tetragonal TlInTe2 (I4/mcm) was studied in DFT-PBEsol, where its shear modulus (VRH average) equals 15.86 GPa, its E_VRH equals 39.86 GPa, its elastic stiffness c11 equals 41.34 GPa, its elastic stiffness c12 equals 17.86 GPa, its elastic stiffness c13 equals 17.05 GPa and its elastic stiffness c33 equals 63.14 GPa.

Within optB88-vdW, the (010) surface of HfTiSi4 (Amm2) (3.6 Å film) (remark: doubtful: it includes the strain energy of another functional's geometry) is found to have an E_surf of 2.10 J m-2.

Within DFT-PBE, the (0 1 0) facet of manganese iron phosphide MnFeP2 (Pmn21) (film 15.5 angstroms in thickness) is found to have a DOS within ~0.2 eV of EF of 0.708 states/eV per atom, a spin polarisation near the Fermi level of -32.35 % and a maximum spin magnetic moment on a single atom of 2.145 Bohr magnetons.

The (0 1 0) facet of CSi2N4 (P21/m) (film 6.9 angstroms in thickness) was studied in HSE06@PBE, where its calculated direct band gap equals 2.177 eV.

Within MACE-MPA-0 (machine-learned potential), the (1 1 0) facet of tin iridium oxide SnIrO4 (I41md) (film 4.6 angstroms in thickness) is found to have an E_surf of 1.20 J m-2.

The (0 1 0) facet of Sc2Sb2SeTe5 (Cm) (film 6.0 angstroms in thickness) was studied in DFT-PBEsol, where its EA equals 4.59 eV.

The (100) surface of Zn5S3Te2 (C2) (4.5 Å film) was studied in DFT-PBE, where its ionisation energy equals 5.72 eV.

The (1 1 0) facet of cubic SnMg2 (film 9.5 angstroms in thickness) was studied in PBE+D3(BJ), where its EA equals 3.51 eV.

Within HSE06@PBE, the (1 0 0) facet of Zn5SeTe4 (I-4) (film 4.7 angstroms in thickness) is found to have a calculated direct band gap of 2.789 eV.

The (1 1 0) facet of ScTaFe intermetallic (Fmmm) (film 9.0 angstroms in thickness) was studied in MACE-MPA-0 (machine-learned potential), where its E_surf equals 1.82 J m-2.

sulvanite-type TaCu3S4 (P-43m) was studied in PET-OMat-S (machine-learned potential), where its heat of formation equals -0.63 eV/atom.

The (11-20) facet of CuPt-ordered AlGaAs2 (R3m) (film 4.1 angstroms in thickness) was studied in HSE06@PBE, where its calculated direct band gap equals 2.537 eV.

The (10-10) facet of vanadium niobium carbide VNbC2 (R-3m) (film 3.6 angstroms in thickness) was studied in DFT-PBEsol, where its WF equals 3.75 eV.

Within optB86b-vdW, an In-on-Al substitution (site 1 of 2) in scandium gallium aluminum nitride Sc3GaAl2N6 (P1) (1 of 4 replaced) (remark: doubtful: it includes the strain energy of another functional's geometry) is found to have a substitution energy of 3.04 eV.

Within DFT-PBE, GeSi3C3Sn (P3m1) is found to have an incompressibility of 129 GPa.

Within DFT-PBE, the (11-20) facet of hafnium molybdenum nitride HfMoN2 (P-6m2) (film 8.8 angstroms in thickness) is found to have a WF of 3.61 eV.

Within DFT-PBEsol, the (010) surface of CoFe (P21/m) (16.0 Å film) is found to have a DOS within ~0.2 eV of EF of 0.921 states/eV per atom, a spin polarisation near the Fermi level of -67.98 % and a maximum spin magnetic moment on a single atom of 2.858 Bohr magnetons.

The (10-10) facet of NiFe intermetallic (R-3m) (film 4.3 angstroms in thickness) was studied in DFT-PBEsol, where its DOS within ~0.2 eV of EF equals 1.124 states/eV per atom, its spin polarisation near the Fermi level equals -69.04 % and its maximum spin magnetic moment on a single atom equals 2.844 Bohr magnetons.

Within rSCAN, the zinc fluoride ZnF2 (Fm-3m) is found to have a calculated band gap Eg of 4.23 eV. In the lab, ZnF2 (P42/mnm) shows a band gap of 7.0 eV.

Within PBE0, a neutral S self-interstitial in Mo2SSe3 (P3m1) (24-atom supercell) is found to have a calculated largest eigenvalue gap in the neighborhood of the Fermi level of 1.538 eV and a calculated energy gap between occupied and unoccupied states of 1.538 eV.

Within DFT-PBEsol, the (1 0 1) facet of strontium calcium fluoride SrCaF4 (P4/mmm) (film 12.9 angstroms in thickness) is found to have an ionisation energy of 7.78 eV.

Within PET-OMat-S (machine-learned potential), neutral antisite S on the Se sublattice in MoNbS2Se2 (P-6m2) (24-atom supercell, referenced to the pure elements) (remark: doubtful: it includes the strain energy of another functional's geometry) is found to have a ΔEf of -0.26 eV.

A (110) film of indium antimonide InSb (t ≈ 12 Å, outermost Sb atoms replaced with Bi) was studied in HSE06@PBE, where its calculated direct band gap equals 0.961 eV.

A sheet of 1T-HfSe2 (P-3m1) (5 layers) was studied in DFT (r2SCAN), where its EA equals 5.10 eV.

the potassium silver vanadium sulfide K2AgVS4 (Fddd) was studied in MS2 (remark: doubtful: it includes the strain energy of another functional's geometry), where its heat of formation equals -0.99 eV/atom.

The (110) surface of 3C-SiC (F-43m) (15.4 Å film, hydrogen-capped) was studied in DFT-PBEsol, where its ionisation energy equals 5.06 eV.

Within DFT (LDA), K2Bi2SnS6 (P-31m) (remark: doubtful) is found to have an effective mass of electrons of 0.74 m_e.

Within MS2, the copper sulfide CuS (Cmcm) is found to have a DOS within ~0.4 eV of EF of 0.300 states/eV per atom.

PtZrS2Se2 (Pm) was studied in PBE0@PBE, where its calculated band gap Eg equals 1.55 eV.

Within PBEsol+D3, GeSiP2 (Cm) (remark: doubtful: the gap is so narrow that the bands may be inverted) is found to have a reciprocal of the direction-averaged inverse hole effective mass of 0.317 m_e.

Al3GaN4 (P3m1) was studied in hybrid DFT (HSE06), where its calculated largest eigenvalue gap in the neighborhood of the Fermi level equals 4.461 eV and its calculated energy gap between occupied and unoccupied states equals 4.461 eV. When Al3GaN4 (alloy, P63mc) is measured, the band gap is 5.2 eV (film, doped, 295 K, photoluminescence).

Within PBEsol+D3(BJ), a Sn-on-Ga substitution in GaAlBi2 intermetallic (P-4m2) (1 of 8 replaced) (remark: doubtful: it includes the strain energy of another functional's geometry) is found to have a substitution energy of 0.26 eV.